scandia in C2/m, #12, under 4 GPa / GGA-PBEsol / enthalpy difference with respect to the R3̄c structure: 50.21 meV per atom
Sr2ZrHfO6 in Amm2 / GGA-PBE / D_calc: 6.238 g/cm³ / average nearest-neighbor distance: 2.185 angstrom / lattice constant a: 8.308 angstrom / cell parameter along the b axis: 5.872 angstrom / c: 5.904 angstrom / average nearest-neighbor distance at the 4-coordinate Zr site: 2.070 angstrom
Ag4 K1 O4 Sc1 in I4̄m2, #119, under 10 GPa / mBJ / calculated direct gap Eg,dir: 1.972 eV
Fe2 Th1 in Fd3̄m, #227, using the ThOs₂ cell parameters / r²SCAN / total magnetic moment per atom: 1.42 μB per atom
Li8SnO6 in R-3, -1% biaxial strain in the (10-10) plane / GGA-PBEsol / mean atomic volume: 8.6 Å^3/atom [expt.: unstrained Li8SnO6 (R-3): volume 8.77 Å³/atom (diffraction)]
Al1 Ga2 In1 S6 in Cm, #8, [010] axis strained uniaxially by +1.5% / HSE06@PBE / calculated band gap: 2.46 eV
Ba2 Mn1 O6 Sc2 in I4/mmm, #139 / GGA-PBEsol / lattice constant a: 3.676 angstrom / c: 23.72 angstrom / D_calc: 5.340 g/cm³ / average nearest-neighbor distance: 2.072 angstrom
As1 Ga2 P1 in P4̄m2, #115 / GW (G0W0 from PBEsol) / calculated band gap: 1.50 eV [expt.: As1 Ga2 P1 (alloy, F-43m): band gap 2.0 eV (300 K)]
B4N3Sb in P3m1 / MS2 (remark: doubtful: it includes the strain energy of another functional's geometry) / ΔHf: -0.23 eV/atom
Cd2 Hf1 O6 Sn1 in R3, #146 / HSE06+D3(BJ) / calculated band gap: 3.39 eV
Bi2 Fe1 O6 Ru1 in R3, #146, biaxially strained by +2% in the (0001) plane / GGA-PBEsol / total magnetic moment per atom: 0.38 μB per atom
Nb1 O8 Rb3 in I4̄2m, #121 / GGA-PBE / mean atomic volume: 17.7 Å^3/atom
Al1 Si6 Sn1 Zr10 in P3̄1m, #162 / r²SCAN / mean atomic volume: 19.0 Å^3/atom
Al1 O8 Sn2 V1 in I4̄, #82 / GGA-PBE / electron effective mass m*: 2.13 m₀
inverse perovskite Ca₃PbO, uniaxially strained by +2% along [110], zero transverse strain / GGA-PBEsol / lowest Γ-point phonon frequency excluding acoustic modes (imaginary reported as negative): 94.81 cm^-1
zirconium ditelluride in P3̄m1, #164, biaxially strained by +1.5% in the (0001) plane / optB88-vdW / density of states within about 0.2 eV of the Fermi energy: 0.267 states/eV per atom / Fermi-surface average of vF: 3.757 10⁵ m/s / energy relative to the unstrained structure: 4.100 meV per atom / average in-plane stress (tensile positive): 1.343 GPa